Computed values

Q: What does r²SCAN+SOC give for ordered Ta₀.₅Nb₀.₅As₀.₅Sb₀.₅ (space group No. 44)?
A: The DOS within ~0.4 eV of E_F is 0.303 states/eV per atom.

Task: estimate the DFT (r2SCAN) result for PdInSb (space group No. 129).
Answer: crystallographic density D_x 8.347 g/cm^3, mean nearest-neighbor separation 2.809 Å, unit-cell edge length a 4.603 Å, c-axis length 6.442 Å and average nearest-neighbor distance at the 8-coordinate Pd site 2.809 Å

Q: What does DFT (r2SCAN) give for CaZn₄ (space group No. 139) (cell parameters taken from CaAl₄)?
A: The calculated band-gap energy is 0.00 eV.

Task: estimate the GFN1-xTB (tight binding) result for CuAg₃Br₄ (space group No. 215).
Answer: calculated band-gap energy 2.26 eV

Q: What does DFT-PBEsol give for Ba₄PI₄Br (space group No. 12) (+0.8% (100) biaxial strain)?
A: The static k value is 9.6.

Q: What does DFT-PBEsol give for Cs₃La₃TeS₅ (space group No. 8)?
A: The static k value is 13.3.

Task: estimate the PET-OMat-S+D3(BJ) (machine-learned potential) result for AuS₂Br (space group No. 20) (remark: without LO-TO splitting).
Answer: highest-frequency Γ mode without LO–TO splitting 632 1/cm

Q: What does DFT-PBEsol give for HfZrMoIr (space group No. 216)?
A: The Debye temperature (elastic) is 330.8 K.

Task: estimate the DFT (r2SCAN) result for B₂AsP (space group No. 115) (superlattice with a 2 + 2 repeat).
Answer: calculated band-gap energy 1.08 eV

Task: estimate the PET-OMat-S (machine-learned potential) result for MgSc₂Sn (space group No. 123).
Answer: elastic stiffness constant C44 54.80 GPa, ν_VRH 0.250, longitudinal sound velocity v_l (polycrystalline) 5.155 km/s, polycrystalline transverse sound velocity 2.976 km/s and Debye temperature (elastic) 349.2 K

Q: What does DD-r²SCANH give for B₃N₂P (space group No. 119) (+1.5% (110) biaxial strain)?
A: The calculated smallest direct gap is 2.787 eV.

Q: What does DFT (r2SCAN) give for ZrRhPdAu (space group No. 47)?
A: The formation energy per atom is -0.76 eV atom⁻¹.

Q: What does HISS give for Nb₂As (space group No. 139) (remark: doubtful: the cell is unstable against strain in DFT)?
A: The elastic stiffness constant C11 is 184.1 GPa, the elastic stiffness constant C12 is 237.3 GPa, the elastic stiffness constant C13 is 144.9 GPa, the elastic stiffness constant C33 is 398.1 GPa and the elastic stiffness constant C44 is 73.41 GPa.

Task: estimate the DFT-PBEsol result for ordered CaAuAs₀.₅P₀.₅ (space group No. 156) (+5.4% shear deformation between [0001] and [112̄0]).
Answer: total energy per atom referenced to zero strain 5.392 meV atom⁻¹ and shear component of the stress tensor 1.525 GPa

Q: What does r²SCAN+rVV10 give for ottemannite Sn₂S₃ (-0.5% (001) biaxial strain)?
A: The unit-cell edge length a is 8.927 Å, the unit-cell edge length b is 3.741 Å, the c-axis length is 14.16 Å, the crystallographic density D_x is 4.687 g/cm^3, the mean nearest-neighbor separation is 2.558 Å and the shortest Sn–neighbor distance in the first coordination shell is 2.511 Å.
In experiments on Sn2S3 (Pnma), a = 8.878, b = 3.751, c = 14.02 Å (diffraction, on the paper's own axes). In experiments on unstrained Sn2S3 (ottemannite, Pnma), the density is 4.87 g/cm³ (synthetic).

Task: estimate the v2-sregTM result for Zn₂OSe (space group No. 122).
Answer: calculated band-gap energy 0.89 eV

Task: estimate the hybrid DFT (HSE06) result for CaScCuTe3 (space group P21/m).
Answer: calculated band-gap energy 0.94 eV

Q: What does DFT (r2SCAN) give for zinc-blende AlAs (space group F-43m) (+1.5% biaxial strain in the (110) plane, other dimensions held)?
A: The total energy per atom referenced to zero strain is 5.798 meV atom⁻¹ and the average in-plane normal stress (+ tensile, − compressive) is 2.624 GPa.

Task: estimate the r²SCAN+D3(BJ) result for Nb₃S₅Se (space group No. 156).
Answer: cell volume per atom 19.8 Å³ per atom

Task: estimate the DFT-PBEsol result for La₂CuAsS₅ (space group No. 46).
Answer: compression modulus 71 GPa

Task: estimate the hybrid DFT (HSE06) result for HfMnCoGe (space group No. 216) (remark: without LO-TO splitting).
Answer: highest-frequency Γ mode without LO–TO splitting 285 1/cm

Task: estimate the DFT-PBEsol result for CaLaAuZn (space group F-43m).
Answer: cell volume per atom 24.3 Å³ per atom

Q: What does PET-OMAD-S (machine-learned potential) give for CaMgSi (space group No. 129) (remark: without LO-TO splitting)?
A: The highest-frequency Γ mode without LO–TO splitting is 310 1/cm.

Q: What does r²SCAN+D3(BJ) give for C₆N₆O₃ (space group No. 176)?
A: The lowest ω_opt(Γ) (< 0 if imaginary) is 65.90 1/cm.